AM05 gives chalcopyrite silver aluminum sulfide (at 1.5 GPa) a calculated band gap of 1.98 eV. As measured, AgAlS2 (chalcopyrite, I-42d) at ambient pressure has a band gap of 3.13 eV. HSE06+D3 predicts that FIrS (space group R3m) has a lattice constant a of 3.338 Å, a lattice constant c of 14.96 Å, a density of 8.398 g/cm³, a mean distance to the nearest neighbour of 2.246 Å and a mean distance from S to its 3 nearest neighbours of 2.243 Å. LDA predicts that Bi3SSbSeTe4 (space group Cm) (remark: doubtful: it includes the strain energy of another functional's geometry) has a formation energy of -0.20 eV per atom. PET-MAD-S 1.6 (machine-learned potential) predicts that magnesium carbonate (space group P321) (-1% uniaxial strain along [0001]) has a volume of 9.4 Å³ per atom. In the lab, unstrained MgCO3 (R-3c) shows a volume of 9.32 Å³/atom (diffraction).